{"formula": "Mg3 Se1 Te2", "sg": "No. 71", "xc": "DFT (PBEsol)", "harmonic average of the effective mass of holes over crystal directions [m₀]": 0.485, "G_VRH [GPa]": 35.56, "VRH-averaged elastic modulus E [GPa]": 87.38, "mixing energy relative to MgSe and MgTe in the Fm-3m structure [meV atom⁻¹]": 21.35, "ν (Hill average)": 0.229, "polycrystalline longitudinal sound velocity [km/s]": 4.632}
{"formula": "Cl1 Co1 F1", "sg": "No. 11", "xc": "HSE06 hybrid DFT", "remark": "doubtful", "harmonic average of the effective mass of holes over crystal directions [m₀]": 3.695}
{"formula": "Cs1 Pd1 Rb1 S2", "sg": "No. 44", "xc": "mTASK", "remark": "doubtful", "harmonic average of the effective mass of holes over crystal directions [m₀]": 1.465}
{"formula": "ordered AuBr0.5I0.5", "sg": "No. 101", "case": "2D sheet, 4 monolayers", "xc": "r2SCAN meta-GGA", "harmonic average of the effective mass of holes over crystal directions [m₀]": 0.421}
{"formula": "Bi1 Sb1 Se2 Te1", "sg": "No. 11", "xc": "LAK", "remark": "doubtful", "harmonic average of the effective mass of holes over crystal directions [m₀]": 0.537}
{"formula": "ordered Cd0.5Zn0.5SiAs2", "sg": "No. 82", "xc": "DFT (PBEsol)", "harmonic average of the effective mass of holes over crystal directions [m₀]": 0.154, "G_VRH [GPa]": 37.70, "VRH-averaged elastic modulus E [GPa]": 96.05, "C11 [GPa]": 107.2, "C12 [GPa]": 51.59, "C13 [GPa]": 55.00}
{"formula": "Ca4 Hf1 O8 Pt1", "sg": "No. 10", "xc": "DFT (PBEsol)", "remark": "doubtful", "harmonic average of the effective mass of holes over crystal directions [m₀]": 3.447}
{"formula": "Br2 Cd1 I4 In1 Rb1", "sg": "No. 5", "xc": "DFT-LDA", "remark": "doubtful: it relaxed to a cell whose proportions differ from the given one's by over 8%", "harmonic average of the effective mass of holes over crystal directions [m₀]": 1.084, "highest zone-center phonon frequency of the computed cell [cm⁻¹]": 186.7}
{"formula": "O3 Sn1 Zn1", "sg": "No. 30", "xc": "DFT-LDA", "harmonic average of the effective mass of holes over crystal directions [m₀]": 1.591}
{"formula": "ordered Mg0.4Zn0.6Se", "sg": "No. 119", "xc": "r²SCAN+D3(BJ)-ATM", "harmonic average of the effective mass of holes over crystal directions [m₀]": 0.397}
{"formula": "SrSbO2Cl", "sg": "Cmcm", "xc": "r2SCAN meta-GGA", "harmonic average of the effective mass of holes over crystal directions [m₀]": 2.563}
{"formula": "Ca1 I6 Th1", "sg": "No. 12", "xc": "r2SCAN meta-GGA", "harmonic average of the effective mass of holes over crystal directions [m₀]": 1.273}
{"formula": "3R-MoS2", "sg": "No. 160", "lab value": "MoS2 (2H, P63/mmc): hole mass = 0.8 m_e (in the basal plane, 20 K, ARPES)", "xc": "r²SCAN+rVV10", "harmonic average of the effective mass of holes over crystal directions [m₀]": 0.727}
{"formula": "CoPTe", "sg": "Pca21", "xc": "mBEEF", "harmonic average of the effective mass of holes over crystal directions [m₀]": 0.301}
{"formula": "As1 B5 P2 Sb2", "sg": "No. 160", "xc": "r2SCAN meta-GGA", "harmonic average of the effective mass of holes over crystal directions [m₀]": 0.243}
{"formula": "Bi1 F6 In1", "sg": "No. 148", "xc": "r2SCAN meta-GGA", "harmonic average of the effective mass of holes over crystal directions [m₀]": 1.245}